alpha-Sn (space group No. 227) / r²SCAN / volume 35.4 Å³/atom [experiment: volume 34.19 Å³/atom (diffraction)]
orthorhombic ordered Nb0.25Ta0.75Si (space group No. 47) / GGA-PBEsol / volume 15.4 Å³/atom
monoclinic ordered PbGe0.6Si0.4 (space group No. 8) / PET-MAD-S 1.6 (machine-learned potential) / volume 31.3 Å³/atom
tetragonal ordered In0.75Ga0.25Se (space group No. 121) / GGA-PBEsol / volume 25.5 Å³/atom
rhombohedral Zr2MnCoSe2 (space group No. 160), -3% biaxial strain in the (0001) plane / GGA-PBE / volume 16.4 Å³/atom
rhombohedral GaAlO3 (space group No. 146) / GGA-PBE / volume 9.4 Å³/atom
monoclinic BaSrSb4O12 (space group No. 10) / MACE-MPA-0 (machine-learned potential) / volume 15.7 Å³/atom
corundum-type In2O3, -2% biaxial strain in the (0001) plane / GGA-PBE / volume 13.0 Å³/atom [experiment: unstrained In2O3 (R-3c): volume 12.61 Å³/atom (diffraction)]
orthorhombic La4AgNiO8 (space group No. 65) / PBE+U / volume 14.6 Å³/atom
La2NiTiO6 (space group Fm-3m) / SevenNet-0 (machine-learned potential) / volume 12.2 Å³/atom
tetragonal La2FeAlO6 (space group No. 123), at 3 GPa / GGA-PBE / volume 11.1 Å³/atom
orthorhombic ordered Sn0.5Ge0.5O2 (space group No. 65), +0.5% biaxial strain in the (001) plane / PET-MAD-S 1.6 (machine-learned potential) / volume 10.8 Å³/atom
rhombohedral Y2Sc5N7 (space group No. 166), +2% biaxial strain in the (0001) plane / DFT-LDA / volume 12.1 Å³/atom
MgGeO3 ilmenite, +1.5% uniaxial strain along [11-20] / DFT-LDA / volume 9.6 Å³/atom [experiment: unstrained MgGeO3 (R-3): volume 9.67 Å³/atom (diffraction)]
trigonal HfSi3C4 (space group No. 156) / r²SCAN / volume 11.6 Å³/atom
trigonal AsGa3N4 (space group No. 156) / PET-OMat-S (machine-learned potential) / volume 12.9 Å³/atom
CaCd2P2 (space group P-3m1), +1.6% uniaxial strain along [11-20] / GGA-PBEsol / volume 21.9 Å³/atom [experiment: unstrained CaCd2P2 (P-3m1): volume 22.28 Å³/atom (diffraction)]
cubic Rb2NaGdCl6 (space group No. 225) / PBE+U / volume 32.0 Å³/atom
rhombohedral TlBiSe2 (space group No. 166) / GGA-PBEsol / volume 28.8 Å³/atom
A15 Nb3Sn / MACE-MPA-0 (machine-learned potential) / volume 19.0 Å³/atom [experiment: volume 18.49 Å³/atom (diffraction)]
Nb4BPO2 (space group P-3m1) / GGA-PBE / volume 12.8 Å³/atom
rhombohedral ordered Hg0.5Zn0.5O (space group No. 160) / SevenNet-l3i5 (machine-learned potential) / volume 15.2 Å³/atom
W3Mo2Si10 (space group Fmmm) / PET-MAD-S 1.6 (machine-learned potential) / volume 13.3 Å³/atom
trigonal ordered Si0.5Ge0.5 (space group No. 156), at 4 GPa / GGA-PBE / volume 21.0 Å³/atom